First-principles data

InSe (space group I4/mcm)
functional: PET-MAD-S 1.6 (machine-learned potential)
volume: 28.2 Å³/atom

intermetallic W2CoCu (space group P4/mmm)
functional: r²SCAN
volume: 13.4 Å³/atom

InAlSb2 (space group Pmn21)
functional: SevenNet-l3i5 (machine-learned potential)
volume: 33.1 Å³/atom

Sr2MgWS6 (space group I4/m)
functional: PET-OMAD-S (machine-learned potential)
volume: 21.4 Å³/atom

ordered Ga0.625Al0.375N (space group Cm), under uniaxial strain of +2% in the [001] direction
functional: PBEsol
volume: 11.1 Å³/atom

Hg2SeTe (space group R-3m)
functional: PBEsol
volume: 25.1 Å³/atom

ordered In0.5Al0.5P0.5Sb0.5 (space group R3m), biaxial ε∥ = -1.2%, (0001) plane
functional: PET-OMat-S (machine-learned potential)
volume: 27.5 Å³/atom

full-Heusler AlCo2Cr, biaxial ε∥ = +0.8%, (001) plane
functional: PET-OMat-S (machine-learned potential)
volume: 11.7 Å³/atom

NaLaTi2O6 (space group I-42m)
functional: PBE
volume: 11.8 Å³/atom

Ag2Te (silver(I) telluride) (space group I4/mmm)
functional: r²SCAN+rVV10
volume: 24.5 Å³/atom
experiment: Ag2Te (P21/c): volume 22.61 Å³/atom (diffraction)

potassium neodymium telluride (KNdTe2) (space group R-3m)
functional: SevenNet-l3i5 (machine-learned potential)
volume: 38.2 Å³/atom
experiment: volume 36.97 Å³/atom (diffraction)

GeCSi2O8 (space group C2)
functional: r²SCAN
volume: 11.7 Å³/atom

Ta6NbNi6C8 (space group P6/m)
functional: PBE
volume: 11.4 Å³/atom

intermetallic TiAu2 (space group I4/mmm)
functional: PBE
volume: 17.3 Å³/atom
experiment: volume 16.74 Å³/atom (diffraction)

FePtNi6 (space group P4/mmm), +1% biaxial strain in the (110) plane
functional: EAM (force field)
volume: 11.3 Å³/atom

indium gallium aluminum arsenide (InGaAlAs3) (space group Imm2)
functional: PBEsol
volume: 24.5 Å³/atom